Computed values

compound  symmetry  case  functional  remark  result  measured
ilmenite-type MnNiO3  R-3, #148  ε_biax = -1% in the (0001) plane  HSE  -  lattice constant a 4.835 Å; lattice constant c 13.73 Å; density 5.793 g/cm³; mean distance to the nearest neighbour 1.887 Å; shortest distance from Mn to its first shell of neighbours 1.862 Å; longest distance from Mn to its first shell of neighbours 1.899 Å  unstrained MnNiO3 (ilmenite, R-3): a = 4.905 Å (298 K)
scheelite ZrGeO4  -  -  HSE  -  lattice constant a 4.862 Å; lattice constant c 10.55 Å; density 6.067 g/cm³; mean distance to the nearest neighbour 1.830 Å; shortest distance from O to its first shell of neighbours 1.768 Å; longest distance from O to its first shell of neighbours 1.768 Å  a = 4.87, c = 10.57 Å (scheelite type)
Sc6AlN7  Immm  -0.8% biaxial strain in the (001) plane  HSE  -  lattice constant a 3.102 Å; lattice constant b 4.424 Å; lattice constant c 21.97 Å; density 4.349 g/cm³; mean distance to the nearest neighbour 2.182 Å; shortest distance from N to its first shell of neighbours 2.117 Å  -
Ca3Ga3Si2TaO14  P321, #150  -  HSE  -  lattice constant a 8.132 Å; lattice constant c 4.981 Å; density 4.602 g/cm³; mean distance to the nearest neighbour 1.818 Å; mean distance from Ga to its 4 nearest neighbours 1.845 Å  a = 8.11, c = 4.983 Å (single crystal, single-crystal X-ray diffraction), density 4.63 g/cm³ (langasite type, single crystal, 298 K)
Pb3Zr2TiO9  P3m1, #156  -  HSE  -  lattice constant a 5.773 Å; lattice constant c 7.194 Å; density 7.965 g/cm³; mean distance to the nearest neighbour 2.063 Å  -
K2BaSrI6  R3  -1% biaxial strain in the (0001) plane  r²SCAN  -  lattice constant a 8.663 Å; lattice constant c 23.22 Å; density 3.514 g/cm³; mean distance to the nearest neighbour 3.346 Å; shortest distance from Ba to its first shell of neighbours 3.419 Å; longest distance from Ba to its first shell of neighbours 3.478 Å  -
ZrFe4Pd  F-43m  -  r²SCAN  -  lattice constant a 6.934 Å; density 8.388 g/cm³; mean distance to the nearest neighbour 2.592 Å  -
Hf2MnRh  P4/mmm  -0.8% uniaxial strain along [110]  r²SCAN  -  lattice constant a 3.184 Å; lattice constant c 6.400 Å; density 13.17 g/cm³; mean distance to the nearest neighbour 2.730 Å; shortest distance from Mn to its first shell of neighbours 2.707 Å; longest distance from Mn to its first shell of neighbours 2.729 Å  -
AsSeCl  P21/m, #11  -  rVV10  -  lattice constant a 6.032 Å; lattice constant b 3.793 Å; lattice constant c 6.604 Å; density 4.163 g/cm³; mean distance to the nearest neighbour 2.650 Å; β of the conventional cell 91.31 °  -
Cs3PS3  R3m, #160  -  r²SCAN  -  lattice constant a 10.89 Å; lattice constant c 7.021 Å; density 3.629 g/cm³; mean distance to the nearest neighbour 2.699 Å  -
HgGa2Se2  R-3m  -  GGA-PBEsol  -  lattice constant a 3.734 Å; lattice constant c 32.65 Å; density 6.292 g/cm³; mean distance to the nearest neighbour 2.701 Å  -
YAgSSe  R-3m  -  r²SCAN  -  lattice constant a 4.400 Å; lattice constant c 33.41 Å; density 5.473 g/cm³; mean distance to the nearest neighbour 2.698 Å  -
ScGaAl2N4  P3m1, #156  under uniaxial strain of +0.5% in the [0001] direction  r²SCAN  -  lattice constant a 3.211 Å; lattice constant c 10.44 Å; density 4.003 g/cm³; mean distance to the nearest neighbour 1.933 Å; shortest distance from Al to its first shell of neighbours 1.901 Å; longest distance from Al to its first shell of neighbours 1.940 Å  -
Cu2CdSiSe2Te2  Fmm2, #42  -  r²SCAN  -  lattice constant a 8.386 Å; lattice constant b 8.458 Å; lattice constant c 11.34 Å; density 5.622 g/cm³; mean distance to the nearest neighbour 2.455 Å  -
SrCuAgGeS3Se  P1, #1  -  GGA-PBEsol  -  lattice constant a 6.045 Å; lattice constant b 6.067 Å; lattice constant c 6.072 Å; density 4.965 g/cm³; mean distance to the nearest neighbour 2.385 Å  -
cubic antiperovskite Sr3GeO  Pm-3m  -  r²SCAN  -  lattice constant a 5.044 Å; density 4.547 g/cm³; mean distance to the nearest neighbour 2.731 Å; mean distance from Ge to its 12 nearest neighbours 3.567 Å  -
Cs2MoF5  P4/mmm, #123  -  HSE  not the ground state  lattice constant a 6.756 Å; lattice constant c 4.167 Å; density 3.988 g/cm³; mean distance to the nearest neighbour 2.329 Å  -
Sc3As2  R-3m, #166  -  r²SCAN  -  lattice constant a 3.813 Å; lattice constant c 27.20 Å; density 4.143 g/cm³; mean distance to the nearest neighbour 2.669 Å  -
In2C3N6  C2/m  -1.5% uniaxial strain along [100]  HSE  -  lattice constant a 13.29 Å; lattice constant b 3.704 Å; lattice constant c 5.206 Å; density 4.535 g/cm³; mean distance to the nearest neighbour 1.382 Å; shortest distance from C to its first shell of neighbours 1.177 Å  -
Mo3Rh2Cu3  Amm2, #38  -  GGA-PBEsol  -  lattice constant a 4.258 Å; lattice constant b 5.484 Å; lattice constant c 9.307 Å; density 10.46 g/cm³; mean distance to the nearest neighbour 2.601 Å  -
GaSb  C2/m, #12  -  r²SCAN  -  lattice constant a 7.525 Å; lattice constant b 4.344 Å; lattice constant c 7.545 Å; density 5.468 g/cm³; mean distance to the nearest neighbour 2.565 Å; mean distance from Sb to its 4 nearest neighbours 2.709 Å  GaSb (F-43m): density 5.613 g/cm³ (300 K)
LiC2O2  C2/m  -  HSE  -  lattice constant a 7.320 Å; lattice constant b 9.506 Å; lattice constant c 3.348 Å; density 1.854 g/cm³; mean distance to the nearest neighbour 1.386 Å; β of the conventional cell 104.5 °  a = 7.107, b = 9.563, c = 3.297 Å (295 K, X-ray powder diffraction, on the paper's own axes)
RaS2  C2/c, #15  ε_biax = +0.8% in the (001) plane  HSE  -  lattice constant a 9.575 Å; lattice constant b 4.949 Å; lattice constant c 9.288 Å; density 4.974 g/cm³; mean distance to the nearest neighbour 2.492 Å; shortest distance from S to its first shell of neighbours 2.107 Å  -
NaIn2I3  Immm  -4.5% biaxial strain in the (010) plane  r²SCAN  -  lattice constant a 4.510 Å; lattice constant b 6.943 Å; lattice constant c 14.09 Å; density 4.767 g/cm³; mean distance to the nearest neighbour 3.188 Å; shortest distance from Na to its first shell of neighbours 3.087 Å  -
HfZr2Pd  P4/mmm, #123  -  r²SCAN  -  lattice constant a 3.283 Å; lattice constant c 7.584 Å; density 9.492 g/cm³; mean distance to the nearest neighbour 2.949 Å  -
TiIrRhSn  I-4m2, #119  -  r²SCAN  -  lattice constant a 4.113 Å; lattice constant c 7.386 Å; density 12.27 g/cm³; mean distance to the nearest neighbour 2.764 Å  -
Ba2AlTaO6  Fm-3m, #225  at 10 GPa  r²SCAN  -  lattice constant a 7.843 Å; density 7.964 g/cm³; mean distance to the nearest neighbour 2.105 Å; shortest distance from Al to its first shell of neighbours 1.931 Å; longest distance from Al to its first shell of neighbours 1.931 Å; change in volume -4.868 %  -
Sn3O4  P21/c  -  r²SCAN+rVV10  -  lattice constant a 8.144 Å; lattice constant b 4.844 Å; lattice constant c 5.751 Å; density 6.173 g/cm³; mean distance to the nearest neighbour 2.066 Å; β of the conventional cell 94.86 °  -
Ba2ZrSnO6  Fm-3m, #225  -  r²SCAN  -  lattice constant a 8.337 Å; density 6.655 g/cm³; mean distance to the nearest neighbour 2.251 Å; shortest distance from O to its first shell of neighbours 2.074 Å; longest distance from O to its first shell of neighbours 2.095 Å  -
TiMo3Se2Te6  P3m1, #156  under uniaxial strain of -2% in the [1-100] direction  r²SCAN+rVV10  -  lattice constant a 3.481 Å; lattice constant c 27.76 Å; density 7.089 g/cm³; mean distance to the nearest neighbour 2.654 Å; shortest distance from Ti to its first shell of neighbours 2.522 Å; longest distance from Ti to its first shell of neighbours 2.780 Å  -
HfAuGa  P-6m2, #187  -  r²SCAN  doubtful: the cell's symmetry or starting geometry may have kept it from a lower structure  lattice constant a 4.418 Å; lattice constant c 6.318 Å; density 13.84 g/cm³; mean distance to the nearest neighbour 2.688 Å  -
half-Heusler HfIrBi  F-43m  -  r²SCAN  -  lattice constant a 6.418 Å; density 14.56 g/cm³; mean distance to the nearest neighbour 2.779 Å; mean distance from Bi to its 4 nearest neighbours 2.779 Å  -